First-principles data

When a nanosheet of WSSe (R3m) (3 layers) is calculated with DFT-LDA, the cleavage energy is 0.25 J/m².
We ran DFT (PBEsol) on a Ge_N center (next to 3 Al and 1 Sc) in ScAlN2 (scandium aluminum nitride) (P3m1) (1 in 18) and found that its net spin moment of the cell is 1 μB and its largest spin moment on one atom is 0.182 μB.
We ran PBEsol+D3(BJ) on Cd2ZnS2Se (Imm2) and found that its computed band gap is 1.01 eV.
We ran hybrid DFT (HSE06) on a nanosheet of titanium disulfide (TiS2) and found that its ionization energy is 7.40 eV.
When intermetallic MnCo3PtNi3 (P-4m2) is calculated with DFT (PBEsol) (remark: doubtful), the magnetic moment is 1.22 μB per atom.
We ran HSE06@PBE on the (11-20) surface of 2H-SiC (P63mc) (4.6 Å film, hydrogen-capped) and found that its computed smallest direct gap is 4.731 eV. Experimentally, bulk SiC (3C, F-43m) has a smallest direct gap of 5.8 eV (X5v-X1c critical point transition, assigned with band calculation, reflectivity).
We ran DFT (r2SCAN) on In2GaAsSb2 (010) (Imm2) (11.4 Å film) and found that its surface energy is 0.29 J/m².
When Mg4Se3S (Pm-3m) is calculated with DFT (PBE), the density is 3.781 g/cm³, the mean distance to the nearest neighbour is 2.719 Å, the lattice constant a is 5.438 Å, the mean distance from S to its 6 nearest neighbours is 2.719 Å and the mean distance from Se to its 6 nearest neighbours is 2.719 Å.
We ran DFT (PBE) on the (001) face of HZO (HfZrO4) (P2_1) (5.3 Å film) and found that its ionization energy is 4.65 eV.
When Al5PAs4 (100) (Imm2) (8.0 Å film) is calculated with DFT (PBE), the surface energy is 0.73 J/m².
When the (11-20) face of ScHfSi (scandium hafnium silicide) (P6_3/mmc) (4.7 Å film) is calculated with DFT (PBEsol), the work function is 3.29 eV.
We ran DFT (PBEsol) on the (110) face of tetrataenite (NiFe) (3.5 Å film) and found that its work function is 4.73 eV.
When the (101) face of CoNiSi4 (cobalt nickel silicide) (P4/mmm) (9.3 Å film) is calculated with DFT (PBE), the density of states within about 0.2 eV of the Fermi level is 0.230 states/eV per atom.
We ran DFT (r2SCAN) on the (100) face of YAlSi (yttrium aluminum silicide) (Cmcm) (8.0 Å film) (remark: doubtful: it includes the strain energy of another functional's geometry) and found that its surface energy is 1.34 J/m².
When an I_Se center (next to 3 Bi) in a sheet of Bi3SbSe3Te3 (1 in 6) is calculated with revPBE (remark: doubtful: it includes the strain energy of another functional's geometry), the substitution energy is 0.44 eV.
When wolframite-type MnMoO4 (P2/c) is calculated with DFT (PBE) (remark: not the ground state), the largest spin moment on one atom is 3.862 μB.
We ran DFT (PBE) on intermetallic YTaW4 (F-43m) and found that its volume is 18.8 Å³ per atom.
We ran DFT (r2SCAN) on tetragonal perovskite strontium hafnate (100) (11.4 Å film) and found that its ionization energy is 6.30 eV.
When PbZnSSe (11-20) (P3m1) (3.9 Å film) is calculated with DFT (PBEsol) (remark: doubtful: it includes the strain energy of another functional's geometry), the surface energy is 0.19 J/m².
When a Bi_Te center (site 2 of 5) in Ge2InSbTe5 (P3m1) (20% Bi) is calculated with DFT-LDA, the density of states within about 0.4 eV of the Fermi level is 0.415 states/eV per atom.
When a nanosheet of CdZnCl4 (cadmium zinc chloride) (C2/m) (2 layers) is calculated with PBE+D3(BJ), the ionization energy is 7.82 eV.
When HfZrGe2Si2N8 (Pm) is calculated with PET-OMat-S+D3(BJ) (machine-learned potential) (remark: doubtful: the cell and its end members may not have kept one structure), the energy of mixing from HfGe3Si2N8 and HfZr3Si2N8 in the Pm structure is 17.77 meV/atom.
We ran DFT (PBE) on PtBi2 (I4/mmm) and found that its lattice constant a is 3.445 Å, its lattice constant c is 13.00 Å, its density is 13.19 g/cm³, its mean distance to the nearest neighbour is 2.997 Å and its shortest distance between two atoms is 2.997 Å. Experiment gives PtBi2 (pyrite, Pa-3) a density of 13.526 g/cm³ (298 K).
When a nanosheet of HfVSe4 (hafnium vanadium selenide) (C2/m) (2 layers) is calculated with DFT (PBEsol), the density of states within about 0.2 eV of the Fermi level is 0.445 states/eV per atom, the spin polarisation near the Fermi level is 77.86 % and the largest spin moment on one atom is 1.484 μB.
We ran PBE+D3(BJ) on a nanosheet of tantalum nickel sulfide (Ta2NiS5) (Cmcm) (2 layers) and found that its work function is 5.49 eV.
We ran DFT (r2SCAN) on the (001) surface of rammelsbergite (NiAs2) (Pnnm) (3.6 Å film) and found that its work function is 5.32 eV.
When TlGa3Ge4Te4 (Cm) is calculated with PET-OMat-S+D3(BJ) (machine-learned potential), the formation energy is -0.15 eV per atom.
We ran DFT (PBE) on PbFCl-type zirconium oxysulfide (100) (9.0 Å film) and found that its ionization energy is 5.95 eV.
When a nanosheet of α-tin monoxide (P4/nmm) (2 layers) is calculated with r2SCAN+D3(BJ), the electron affinity is 3.47 eV. Experiment gives SnO (P4/nmm) an electron affinity of 3.8 eV (printed film about 4 nm thick, UPS).
When the (11-20) face of GaVC2 (gallium vanadium carbide) (P6_3mc) (6.6 Å film) is calculated with DFT (PBEsol), the electron affinity is 3.93 eV.
We ran GFN1-xTB (tight binding) on a W_Mo center in NbMoS2Se2 (P3m1) (1 in 4) (remark: doubtful: it relaxed to a cell whose proportions differ from the given one's by over 8%) and found that its density of states within about 0.4 eV of the Fermi level is 0.529 states/eV per atom.
We ran DFT (r2SCAN) on iron (Fe) (Fm-3m) (remark: doubtful) and found that its volume is 9.9 Å³ per atom. When it is measured, the volume is 11.58 Å³/atom (diffraction).